Q: What does PET-OMat-S+D3(BJ) (machine-learned potential) give for AlBN$_{2}$ [Pmm2] (4 GPa)?
A: The volume is 10.5 Å³ per atom.

Task: estimate the r2SCAN+rVV10 result for InGa$_{3}$Te$_{2}$Se$_{2}$ [P3m1].
Answer: hole mass (harmonic mean over directions) 0.181 m_e

Q: What does GW (G₀W₀@PBE) give for SiGe$_{7}$ [P-43m] (biaxially strained by -1% in the (110) plane)?
A: The calculated band gap is 0.68 eV.

Q: What does DFT (LDA) give for In$_{2}$HfTiSi$_{2}$ [P-3m1]?
A: The density of states within about 0.2 eV of the Fermi level is 0.814 states/eV per atom.

Task: estimate the PBE+D3(BJ) result for Sn$_{2}$ZnO$_{3}$ [Cmm2] (3 GPa) (remark: doubtful: the gap is so narrow that the bands may be inverted).
Answer: hole mass (harmonic mean over directions) 0.264 m_e

In the lab, Al (Fm-3m) shows a volume of 16.41 Å³/atom (diffraction).
Task: estimate the DFT (PBEsol) result for aluminium (Al).
Answer: volume 16.2 Å³ per atom

Task: estimate the DFT (PBEsol) result for YSc$_{2}$InN$_{4}$ [I-4m2] (-2% [110] uniaxial strain).
Answer: lowest optical phonon at the zone centre (negative if imaginary) 140.0 cm⁻¹

Q: What does DFT (PBEsol) give for Sr3HfZr2O9 [Cmmm]?
A: The calculated smallest direct gap is 3.671 eV.

Q: What does DFT (PBEsol) give for CaPbSn$_{2}$O$_{6}$ [P4/mmm] (15 GPa)?
A: The calculated smallest direct gap is 3.535 eV.

Task: estimate the rev-vdW-DF2 result for WSn$_{2}$S$_{2}$Se$_{4}$ [P3m1].
Answer: calculated band gap 0.00 eV

Task: estimate the DFT (PBEsol) result for Rh$_{3}$Co$_{3}$Al$_{2}$ [P-6m2] (remark: doubtful).
Answer: net moment 0.67 μB per atom

Task: estimate the DFT (r2SCAN) result for magnesium metasilicate (MgSiO$_{3}$) [R32].
Answer: hole mass (harmonic mean over directions) 2.807 m_e

When unstrained AlN (zincblende, F-43m) is measured, the band gap is 5.34 eV.
Q: What does GW (G₀W₀@PBE) give for AlN [F-43m] (+1.6% biaxial strain in the (110) plane, other dimensions held)?
A: The calculated band gap is 4.57 eV.

Task: estimate the DFT (PBE) result for Sc$_{2}$AgTiN$_{4}$ [P-6m2] (biaxially strained by -0.5% in the (0001) plane).
Answer: density of states within about 0.2 eV of the Fermi level 0.176 states/eV per atom, energy relative to the unstrained cell 0.646 meV/atom and mean in-plane stress, positive in tension -1.559 GPa

Task: estimate the DFT (r2SCAN) result for rhombohedral chromium sesquiselenide [R-3] (biaxially strained by +1.2% in the (0001) plane).
Answer: net moment 1.20 μB per atom

Task: estimate the PET-MAD-S 1.6 (machine-learned potential) result for PbGe2 [P-6m2].
Answer: volume 29.2 Å³ per atom